Computed values

Crystal	Space group	Case	Functional	Remark	Result	measured
Ti₂HfCN₂	P3m1, #156	neutral Bᵢ, 24-atom cell, μ_i = μ_i(pure element)	DFT-PBEsol	-	formation energy E_f 2.8 eV	-
beta-Si₃N₄(0001)	-	7.2-Å-thick slab	DFT (r2SCAN)	-	E_vac − E_CBM 3.6 eV	Si3N4 (amorphous): electron affinity 2.1 eV
matlockite (PbFCl)	P4/nmm	neutral Pb vacancy, 24-atom cell, from the pure elements	DFT-PBEsol	-	formation energy E_f 5.8 eV	-
vacancy-ordered double perovskite Cs₂ZrI₆(111)	-	20.0-Å-thick slab	DFT-PBE	-	E_vac − E_CBM 3.7 eV	-
L12 VPt₃	-	-	DFT-PBEsol	-	V/N 14 Å^3/atom	volume 14.49 Å³/atom (diffraction)
InBAsBi	R3m, #160	Se_Bi, 25% Se-doped	DFT (r2SCAN)	doubtful	density of states within about 0.4 eV of the Fermi energy 0.175 states/eV per atom	-
ZrCuInBi(100)	P4/nmm, #129	8.4-Å-thick slab	DFT-PBE	-	E_surf 0.4 J/m²	-
HfSiC2	Cmc21	Sb substituting for Si, under +1.5% of biaxial strain in the (10-10) plane (on the ordered crystal's own axes), 1 in 8	PET-MAD-S 1.6 (machine-learned potential)	-	substitution energy 1.9 eV	-
Ga₂AlN₃(010)	Imm2, #44	4.8-Å-thick slab	revPBE	-	IP 5.2 eV	-
Mg₄ZnCdO₆	Pm, #6	neutral V_Mg (site 2 of 4), 24-atom supercell	DFT-PBEsol	-	calculated width of the largest electronic gap close to E_F 2.276 eV; calculated energy gap between occupied and unoccupied states 0.000 eV	-
AlB2-type NbB₂	-	Mo_Nb, 1 of 8 replaced	MACE-MPA-0 (machine-learned potential)	-	substitution energy 1.4 eV	-
Ge3Si2C	P3m1	neutral C vacancy, 24-atom cell, from the pure elements	PET-OMat-S (machine-learned potential)	-	formation energy E_f -1.5 eV	-
MgCdZn₂S₄	Cm, #8	-	PET-OMat-S (machine-learned potential)	-	V/N 22 Å^3/atom	-
C54 TiSi₂(001)	Fddd, #70	10.6-Å-thick slab	DFT (r2SCAN)	doubtful: it includes the strain energy of another functional's geometry	E_surf 2.0 J/m²	-
β-InSe	P63/mmc	Sb substituting for Se, 1 in 16	PBE+D3(BJ)	-	a-axis length 4.073 Å; c-axis length 16.69 Å; mean dopant-site bond length (CN = 3) 2.766 Å; change in average atomic volume 1.025 %	-
W₂MoGe₂Si₄	Fmm2, #42	-	DFT-PBEsol	without LO-TO splitting	highest optical phonon frequency at Γ 417 cm-1	-
Sc2In2GaN5	Cm	neutral N vacancy (site 2 of 5), 30-atom cell, from the pure elements	MACE-MPA-0 (machine-learned potential)	-	formation energy E_f 1.8 eV	-
TiTaC(112̄0)	P3m1, #156	10.7-Å-thick slab	DFT-PBEsol	-	density of states within about 0.2 eV of the Fermi energy 0.814 states/eV per atom	-
alpha-SrSi₂(001)	-	6.5-Å-thick slab	DFT-PBEsol	-	E_surf 0.9 J/m²	-
In4Te2SeS	Pm	sheet, 1 layer	PBE+D3(BJ)	-	E_vac − E_CBM 4.2 eV	-
Bi₂Te₃	R3̄m, #166	isolated sheet, 1L nanosheet	DFT (LDA)	-	conduction-band effective mass 0.09 m_e	-
Sb₄S₃Te₃	C2/m, #12	-	SevenNet-l3i5 (machine-learned potential)	-	B_0 14 GPa	-
Ta₂O₅(010)	Cmmm, #65	19.7-Å-thick slab	DFT-PBEsol	-	IP 5.7 eV	-
Bi2SSeTe	R3m	-	DFT (LDA)	doubtful: it includes the strain energy of another functional's geometry	enthalpy of formation -0.4 eV atom⁻¹	-
CsCl-type RbBr(110)	Pm3̄m, #221	11.5-Å-thick slab	PBE+D4	-	E_vac − E_CBM 1.5 eV	-
NbWReS₆	-	isolated sheet	DFT (LDA)	-	calculated width of the largest electronic gap close to E_F 1.275 eV; calculated energy gap between occupied and unoccupied states 1.275 eV	-
K₂TlBi₃S₆	C2/m, #12	-	MACE-MPA-0 (machine-learned potential)	-	enthalpy of formation -0.7 eV atom⁻¹	-
PbO-type FeTe	-	-	rev-vdW-DF2	-	density of states within about 0.4 eV of the Fermi energy 0.779 states/eV per atom; spin polarization near the Fermi level 1.69 %; highest spin moment of any atom 1.957 μ_B	ordered moment 2 μB (for Fe)
Sn₃SiGeC₃	P3m1, #156	isolated sheet, 1L nanosheet	rev-vdW-DF2	-	mean distance to the closest neighbouring atom 2.041 Å; out-of-plane distance between the outermost atoms 11.51 Å; a-axis length 3.270 Å	-
O1-NiO₂	-	isolated sheet, N = 3 layers	HSE03	-	calculated band-gap energy 2.3 eV	-
MoRu(112̄0)	P6̄m2, #187	6.9-Å-thick slab	DFT (r2SCAN)	-	E_vac − E_F 4.1 eV	-
Ga2TeSe	P3m1	neutral Ga-on-Te antisite (site 1 of 2), 32-atom cell	PBE+D3(BJ)	doubtful: the moment doesn't fit the electron count, so bands are partly filled on this k-mesh	net spin magnetic moment per cell 0.556 μ_B; highest spin moment of any atom 0.079 μ_B	-